First-principles data

SevenNet-l3i5 (machine-learned potential) gives RhMnHf2 (P4/mmm, tetragonal) a V/N of 17.0 Å³/atom. r²SCAN+rVV10 predicts that SrNi2F6 (P-31m) has a V/N of 13.6 Å³/atom. When BiScO3 (C2) is measured, the volume is 13.73 Å³/atom (diffraction). PBE0 predicts that BiScO3 (Cc, monoclinic) has a V/N of 13.8 Å³/atom. DFT-HSE06 gives AlAgZr (P-6m2, hexagonal) (uniaxially strained by +0.75% along [0001]) a V/N of 18.7 Å³/atom. DFT-r2SCAN predicts that AuPt4 (C2/m, monoclinic) has a V/N of 15.7 Å³/atom. In the lab, unstrained CuLaO3 (R-3c) shows a volume of 11.54 Å³/atom (diffraction). DFT-r2SCAN gives rhombohedral CuLaO3 (-0.5% (10-10) biaxial strain) a V/N of 11.4 Å³/atom. MS0 gives CaMg2Ag2 (I4/mmm) a V/N of 23.3 Å³/atom. DFT-r2SCAN predicts that Ga2ReMnSi2 (Imma, orthorhombic) has a V/N of 13.0 Å³/atom. DFT (LDA) predicts that GaInAgMg (Cm, monoclinic) has a V/N of 20.2 Å³/atom. In experiments on SO3 (P21/c), the volume is 13.78 Å³/atom (diffraction). SevenNet-l3i5+D3(BJ) (machine-learned potential) gives SO3 (P21/c) a V/N of 13.6 Å³/atom. DFT-PBEsol gives ordered Sn0.5Ge0.5 (F-43m, cubic) (+1.5% (001) biaxial strain) a V/N of 29.1 Å³/atom. DFT-r2SCAN predicts that CaGeTe2 (R-3m, rhombohedral) has a V/N of 29.9 Å³/atom. DFT-r2SCAN predicts that Bi2Zn2Ca (C2/m, monoclinic) has a V/N of 27.4 Å³/atom. DFT-HSE06 gives NbVMn2 (Cmmm) a V/N of 12.8 Å³/atom. In experiments on unstrained Mg3BN3 (P63/mmc), the volume is 12.46 Å³/atom (diffraction). optB88-vdW gives Mg3BN3 (P4/mmm, tetragonal) (+1.6% (001) biaxial strain) a V/N of 11.3 Å³/atom. DFT-r2SCAN predicts that ordered MoSn1.5Si0.5 (Fmm2, orthorhombic) has a V/N of 19.4 Å³/atom.